DFT results

Cr3B4 (Immm); revPBE; spin moment of chromium 0.00 μB
CrOCl (Pmmn); optB88-vdW; spin moment of chromium 2.36 μB
rock salt chromium(III) nitride (Fm3̄m); OFR2; spin moment of chromium 2.14 μB [experimental value: ordered moment = 2.4 μB (for Cr, in the orthorhombic phase below the Néel point, by neutron diffraction)]
LiCrGe2O6 (P21/c); BLYP; spin moment of chromium 2.33 μB [experimental value: ordered moment = 2.33 μB (for Cr)]
chromium gallium carbide (P6₃/mmc); r²SCAN+D4; spin moment of chromium 1.81 μB
spinel cadmium selenochromite (Fd3̄m); AM05; spin moment of chromium 2.82 μB
delafossite PdCrO₂; r²SCAN+U; spin moment of chromium 2.39 μB [experimental value: ordered moment = 2.2 μB (for Cr, at 2 K, by neutron diffraction, on a single crystal)]
Cr2SiO4 (Fddd); r²SCAN+D4; spin moment of chromium 2.88 μB